Computed values

Q: What does DFT-HSE06 give for YBiO$_{3}$ (space group No. 161)?
A: The calculated min. direct gap is 4.46 eV and the calculated band gap in the presence of spin-orbit coupling is 3.72 eV.
In experiments on YBiO3 (defective fluorite-type cubic, Fm-3m), the smallest direct gap is 3.6 eV (film, spectroscopic ellipsometry and optical transmission).

Task: estimate the DFT-HSE06 result for SrSnBr$_{4}$ (space group No. 12).
Answer: formation enthalpy -1.55 eV/atom

Q: What does Boltzmann equation in the hybrid HSE06 give for ZnIn$_{2}$SnO$_{6}$ (space group No. 146)?
A: The wave-like tunneling fraction of κ$_{L}$ at 300 K from the Boltzmann transport equation with HSE06 is 5.16 %, the κ$_{L}$ anisotropy (max/min) at 300 K from the HSE06 phonon BTE is 1.09, the smallest principal value of the HSE06 BTE lattice thermal conductivity tensor at 300 K is 5.94 W/mK, the mode-averaged relative phonon linewidth ⟨Γ/ω⟩ (HSE06 + BTE, 300 K) is 2.22 % and the orientation-averaged phonon thermal conductivity at 300 K calculated with the HSE06 hybrid functional is 6.31 W/mK.

Q: What does Boltzmann equation in the hybrid HSE06, with Ca's mass set to 207.2 give for weberite-type Ca$_{2}$Sb$_{2}$O$_{7}$ (temperature: 300, mass of: Ca, mass: 207.2)?
A: The HSE06 Boltzmann-transport mean phonon thermal conductivity at 300 K with mass substitution on one element is 1.72 W/mK, the κ$_{L}$ along the highest-κ$_{L}$ direction with one element's mass modified (BTE, HSE06, 300 K) is 1.96 W/mK, the lattice thermal conductivity along the least conductive direction at 300 K (BTE, HSE06, atomic mass of one element changed) is 1.50 W/mK, the phonon thermal conductivity anisotropy (highest/lowest direction) at 300 K from the Boltzmann equation in HSE06, with mass substitution on one element is 1.31, the isotopically pure κ$_{lat}$ at 300 K (orientational average, phonon BTE, HSE06, mass substitution on one element) is 1.73 W/mK and the mean frequency-normalised phonon broadening at 300 K from HSE06 Boltzmann transport with one element's atomic mass artificially changed is 3.50 %.

Q: What does Boltzmann equation in r2SCAN+rVV10, with S's mass set to 202 give for Ac$_{3}$InS$_{6}$ (space group No. 36) (temperature: 300, mass of: S, mass: 202.0)?
A: The r2SCAN Boltzmann-transport lattice thermal conductivity κ$_{lat}$ at 300 K, averaged over x, y and z, with the mass of one element artificially changed is 1.66 W/mK, the lattice thermal conductivity along the most conductive direction at 300 K (BTE, r2SCAN, atomic mass of one element changed) is 1.96 W/mK, the lowest directional κ$_{L}$ at 300 K (r2SCAN, phonon BTE, mass of one element altered) is 1.41 W/mK, the lattice thermal conductivity anisotropy κ$_{max}$/κ$_{min}$ at 300 K with one element's mass changed (BTE, r2SCAN) is 1.39, the r2SCAN BTE isotope-pure κ$_{ph}$ at T = 300 K, averaged over directions, with one element assigned a different mass is 1.67 W/mK and the r²SCAN BTE mode-averaged phonon linewidth normalized by frequency at 300 K with mass substitution on one element is 1.26 %.

Q: What does DFT-r2SCAN give for BaGe4O9 (space group P321)?
A: The net spin moment is 0.00 μB per atom.

Task: estimate the DFT-r2SCAN result for TiSn9O20 (space group Cmmm).
Answer: net spin moment 0.00 μB per atom

Task: estimate the DFT-r2SCAN result for ScPdAl (space group No. 189).
Answer: calculated band gap 0.00 eV

Task: estimate the r2SCAN+rVV10 result for Ti$_{2}$MoZn (space group No. 123).
Answer: formation enthalpy -0.21 eV/atom

Task: estimate the DFT-r2SCAN result for MgMn$_{2}$Si$_{2}$ (space group No. 139).
Answer: theoretical density 4.22 g/cc, E$_{hull}$ (compound itself excluded from the hull) 137 meV per atom, atomisation energy per atom 3.68 eV/atom and density of states at the Fermi level 0.40 per eV per atom

Task: estimate the a learned potential, quasi-harmonic to first order, on a structure that the potential relaxed and DFT didn't result for LaScO$_{3}$ (space group No. 62).
Answer: direction-averaged linear CTE at 300 K (MLIP) 6.6 ×10⁻⁶ K⁻¹, average linear CTE (300–1000 K, MLIP) 7.8 ×10⁻⁶ K⁻¹, mean Grüneisen constant at 300 K using a machine-learned force field 1.34, (∂P/∂T)_V at 300 K from a machine-learned interatomic potential 3.35 MPa/K, axial thermal expansivity along a at T = 300 K using a machine-learned force field 3.5 ×10⁻⁶ K⁻¹ and linear thermal expansion coefficient along the b axis at 300 K from a machine-learned potential 8.4 ×10⁻⁶ K⁻¹

Q: What does r2SCAN+rVV10 give for Pb$_{9}$(ClO$_{4}$)$_{2}$F$_{16}$ (space group No. 148)?
A: The formation enthalpy is -1.89 eV/atom.

Task: estimate the DFT-PBEsol result for FeIr$_{4}$ (space group No. 87).
Answer: maximum current spin polarization in any direction (electron–phonon scattering only) 0.00 %, abs(mean current spin polarization), e–ph scattering only 0.00 % and smallest principal value of the phonon-limited resistivity tensor at 300 K 25.32 micro-ohm cm

Task: estimate the AMSET without the carriers' screening of phonons (r2SCAN's bands fitted to HSE06's, with spin-orbit coupling) result for Bi3SbO7 (space group P-1).
Answer: POP share of the total electron scattering rate at 900 K (pure crystal) 98 %, ratio of the maximum n-type power factor along the best axis to the worst-axis power factor at the same carrier concentration (AMSET, 900 K) 3.4, (S²σ)_max along the best-performing axis (n-type, T = 900 K, AMSET) 3.2 μW/(cm K²), n-type electrical conductivity from AMSET at a carrier density of 10¹⁹ cm⁻³ and T = 900 K 2 S/cm and AMSET carrier mobility at an n-type doping level of 10¹⁹ cm⁻³ and T = 900 K 1 cm²/Vs

Task: estimate the DFT-r2SCAN result for Zr$_{3}$InN (space group No. 63).
Answer: cell volume per atom 18.5 Å3/atom

Q: What does GLLB-SC give for PbAuO2 (space group P-1)?
A: The calculated GLLB-SC direct–fundamental gap difference is 0.53 eV.